First-principles data

According to PET-OMat-S (machine-learned potential), Hf<sub>2</sub>TiCN<sub>2</sub> [Imm2] (remark: without LO-TO splitting) has an ω<sub>max</sub>(Γ) of 628 cm-1.
At the DFT (PBE) level, Fe6GeAs [R-3m] (remark: doubtful: it includes the strain energy of another functional's geometry) shows an E<sub>f</sub> of 0.03 eV/atom.
At the DFT-LDA level, an atomically thin sheet of Mo<sub>2</sub>S<sub>3</sub>Se shows a direction-averaged hole mass m<sub>h</sub> (harmonic mean) of 0.609 m₀.
According to WC, CsPbI<sub>2</sub>Br perovskite [P4/mmm] (remark: doubtful: it includes the strain energy of another functional's geometry) has an E<sub>f</sub> of -1.23 eV/atom.
According to PW91, ScBiFe<sub>2</sub>O<sub>6</sub> [R3] has a Fermi-level density of states of 0.596 states/eV per atom, a spin polarisation near the Fermi level of -100 % and a max. atomic spin moment m<sub>s</sub> of 3.579 μB.
At the mBJ level, Al<sub>3</sub>PAs<sub>2</sub> [P3m1] shows a direction-averaged hole mass m<sub>h</sub> (harmonic mean) of 0.347 m₀.
At the DFT-LDA level, MoReTe<sub>4</sub> [P-6m2] shows an average DOS within approximately ±0.2 eV of the Fermi level of 0.639 states/eV per atom.
At the SevenNet-0 (machine-learned potential) level, Ti<sub>2</sub>Re<sub>2</sub>Se<sub>7</sub>Te [Pm] (remark: doubtful: it includes the strain energy of another functional's geometry) shows an E<sub>f</sub> of -0.65 eV/atom.
At the DFT-LDA level, TaNbO5 [Pmn21] (+3% biaxial strain in the (001) plane) shows a V/N of 14.1 Å³ per atom.
At the r2SCAN+D3(BJ) level, AlTaSe<sub>4</sub> [P-6m2] shows an E<sub>f</sub> of -0.66 eV/atom.
According to DFT (PBEsol), HfTiN [Cmmm] (+1.5% biaxial strain in the (001) plane) has an average DOS within approximately ±0.2 eV of the Fermi level of 0.457 states/eV per atom, a strain-induced change in total energy of 8.193 meV per atom and an average in-plane normal stress (+ tensile, − compressive) of 6.462 GPa.
At the r2SCAN+D3(BJ) level, W<sub>4</sub>SSe<sub>6</sub>Te [Cm] (-2.25% biaxial strain in the (100) plane, other dimensions held) (remark: doubtful) shows a conduction-band effective mass of 0.44 m₀.
According to DFT (PBEsol), TaWC<sub>2</sub> [P-6m2] has an E<sub>f</sub> of -0.15 eV/atom.
According to DFT (PBE), KNaPt4Se3S3 [No. 8] ((001) plane strained biaxially by -1.6%) has an a-axis lattice constant of 12.51 Å, a b of 7.205 Å, a lattice parameter c of 7.656 Å, a ρ of 6.827 g/cm³, a ⟨d<sub>NN</sub>⟩ of 2.511 Å and a shortest Na–neighbor distance in the first coordination shell of 3.044 Å.
At the DFT (PBE) level, Cs<sub>2</sub>ZrCl<sub>3</sub>I<sub>3</sub> [R3m] shows a direction-averaged hole mass m<sub>h</sub> (harmonic mean) of 0.706 m₀.
At the DFT (PBE) level, W<sub>3</sub>GeSi<sub>5</sub> [Imm2] (-0.8% biaxial strain in the (001) plane) shows an a-axis lattice constant of 3.223 Å, a b of 9.680 Å, a lattice parameter c of 7.955 Å, a ρ of 10.23 g/cm³, a ⟨d<sub>NN</sub>⟩ of 2.603 Å and a shortest Ge–neighbor distance in the first coordination shell of 2.662 Å.
At the HSE06@PBE level, a sheet of In4Te2SeS (+1.5% uniaxial strain along a shortest lattice vector) shows a calculated lowest direct bandgap of 1.533 eV.
At the HSE06@PBE level, Mg5Cd3S8 [P222] (+1% uniaxial strain along [100], other dimensions held) shows a calculated E<sub>gap</sub> of 3.36 eV.
According to DFT (r2SCAN), an atomically thin sheet of SnGeS<sub>2</sub>Se<sub>2</sub> (+1% uniaxial strain along a shortest lattice vector) has a strain-induced change in total energy of 0.732 meV per atom and an in-plane uniaxial stress (+ tensile, − compressive) of 0.676 N/m.
According to DFT (r2SCAN), PbZnSnSe<sub>4</sub> [I-4] (+2% uniaxial strain along [001], other dimensions held) has a strain-induced change in total energy of 1.372 meV per atom and an applied uniaxial stress (σ > 0 for tension) of 0.699 GPa.
At the DFT (PBE) level, rhombohedral bismuth iron oxide [R3c] shows a max. atomic spin moment m<sub>s</sub> of 3.701 μB. When it is measured, the ordered moment is 3.9 μB (for Fe, give or take 0.2, including the spin that spreads onto neighbouring oxygen, at 5 K, by inelastic neutron scattering, on a single crystal).
At the rSCAN level, Ga<sub>4</sub>Te<sub>2</sub>SeS [P3m1] (P3m1 order with 12% unlike pairs) (remark: doubtful: it includes the strain energy of another functional's geometry) shows an E<sub>f</sub> of -0.54 eV/atom.
According to MACE-MPA-0 (machine-learned potential), Sr<sub>2</sub>PbSnO<sub>6</sub> [P4/mmm] (at 4 GPa) has a V/N of 14.4 Å³ per atom.
At the DFT (PBEsol) level, Ga4PAs2Sb [Pm] (-1% biaxial strain in the (100) plane) shows an a-axis lattice constant of 7.033 Å, a b of 4.002 Å, a lattice parameter c of 6.946 Å, a ρ of 5.230 g/cm³, a ⟨d<sub>NN</sub>⟩ of 2.422 Å and a shortest P–neighbor distance in the first coordination shell of 2.350 Å.